DFT results

Compound  Space group  Case  measured  Theory  Result
GaSb  -  under an applied pressure of 8 GPa  GaSb (F-43m) at ambient pressure: longitudinal speed of sound 4.3 km/s, transverse speed of sound 2.52 km/s, Debye temperature 265 K (bulk value); GaSb (sphalerite, F-43m) at ambient pressure: Poisson's ratio 0.3  PBEsol  Poisson's ratio (Hill average) 0.330; longitudinal speed of sound in a polycrystal 4.590 km/s; transverse speed of sound in a polycrystal 2.313 km/s; elastic Debye temperature 262.9 K
K2Te  Fm-3m  -  -  PBEsol  Poisson's ratio (Hill average) 0.291; longitudinal speed of sound in a polycrystal 3.023 km/s; transverse speed of sound in a polycrystal 1.640 km/s; elastic Debye temperature 154.3 K
B1 AgBr  -  under an applied pressure of 6 GPa  AgBr (NaCl type, Fm-3m) at ambient pressure: Poisson's ratio 0.397 (polycrystal, Voigt average from single-crystal elastic constants)  PBEsol  Poisson's ratio (Hill average) 0.430
rock-salt ScAs  -  under an applied pressure of 15 GPa  -  LDA  Poisson's ratio (Hill average) 0.292; longitudinal speed of sound in a polycrystal 6.629 km/s; transverse speed of sound in a polycrystal 3.595 km/s; elastic Debye temperature 463.9 K
PbCa$_{2}$  #225  -  -  PBEsol  Poisson's ratio (Hill average) 0.230; longitudinal speed of sound in a polycrystal 3.598 km/s; transverse speed of sound in a polycrystal 2.130 km/s; elastic Debye temperature 213.6 K
KF  Fm-3m  -  Poisson's ratio 0.28, longitudinal speed of sound 4.63 km/s (NaCl structure, polycrystal, derived from elastic constants and density, VRH average), transverse speed of sound 2.587 km/s (298 K), Debye temperature 332.8 K (NaCl structure, from elastic constants, near 0 K)  LDA  Poisson's ratio (Hill average) 0.294; longitudinal speed of sound in a polycrystal 5.105 km/s; transverse speed of sound in a polycrystal 2.759 km/s; elastic Debye temperature 354.7 K
L12 PdCu3  Pm-3m  -  PdCu3 (disordered fcc (A1), Fm-3m): Debye temperature 323 K (calorimetric)  PBEsol  Poisson's ratio (Hill average) 0.357; longitudinal speed of sound in a polycrystal 5.017 km/s; transverse speed of sound in a polycrystal 2.363 km/s; elastic Debye temperature 344.0 K
zinc-blende BeSe  #216  (001) in-plane biaxial strain of -1.5%  -  PBEsol  Poisson's ratio (Hill average) 0.235; longitudinal speed of sound in a polycrystal 6.019 km/s; transverse speed of sound in a polycrystal 3.543 km/s; elastic Debye temperature 459.1 K
C  Fd-3m  at 12 GPa  C (Fd-3m) at ambient pressure: Poisson's ratio 0.069 (isotropic average of measured elastic constants); C (diamond, Fd-3m) at ambient pressure: longitudinal speed of sound 18.21 km/s (derived from measured elastic constants), transverse speed of sound 12.8 km/s, Debye temperature 2230 K (limit as T approaches 0 K)  PBEsol  Poisson's ratio (Hill average) 0.094; longitudinal speed of sound in a polycrystal 18.36 km/s; transverse speed of sound in a polycrystal 12.29 km/s; elastic Debye temperature 2268 K
half-Heusler LuNiSb  F-43m  -  longitudinal speed of sound 4.5 km/s (polycrystal, 295 K, ultrasonic pulse measurement), transverse speed of sound 2.585 km/s (polycrystal, 295 K, ultrasonic pulse measurement)  PBEsol  Poisson's ratio (Hill average) 0.241; longitudinal speed of sound in a polycrystal 4.444 km/s; transverse speed of sound in a polycrystal 2.597 km/s; elastic Debye temperature 317.4 K
B1 BiY  -  -  -  PBEsol  Poisson's ratio (Hill average) 0.259; longitudinal speed of sound in a polycrystal 3.586 km/s; transverse speed of sound in a polycrystal 2.044 km/s; elastic Debye temperature 216.9 K
rock-salt SrTe  Fm-3m  -  -  PBE  Poisson's ratio (Hill average) 0.243; longitudinal speed of sound in a polycrystal 3.553 km/s; transverse speed of sound in a polycrystal 2.071 km/s; elastic Debye temperature 203.4 K
ZnCsCl$_{3}$  #221  -  -  PBEsol  Poisson's ratio (Hill average) 0.274; longitudinal speed of sound in a polycrystal 4.135 km/s; transverse speed of sound in a polycrystal 2.306 km/s; elastic Debye temperature 263.7 K
CsAu  Pm-3m  -  Debye temperature 72 K (CsCl type, from Moessbauer data, at 1 bar, Au-197 Moessbauer)  r²SCAN  Poisson's ratio (Hill average) 0.256; longitudinal speed of sound in a polycrystal 1.882 km/s; transverse speed of sound in a polycrystal 1.078 km/s; elastic Debye temperature 105.0 K
rock-salt SrS  #225  -1% uniaxial deformation along [001]  -  PBEsol  Poisson's ratio (Hill average) 0.237; longitudinal speed of sound in a polycrystal 5.200 km/s; transverse speed of sound in a polycrystal 3.054 km/s; elastic Debye temperature 338.6 K
cubic antiperovskite Ca$_{3}$NSb  -  +1.6% uniaxial deformation along [001]  -  PBEsol  Poisson's ratio (Hill average) 0.163; longitudinal speed of sound in a polycrystal 5.830 km/s; transverse speed of sound in a polycrystal 3.701 km/s; elastic Debye temperature 429.8 K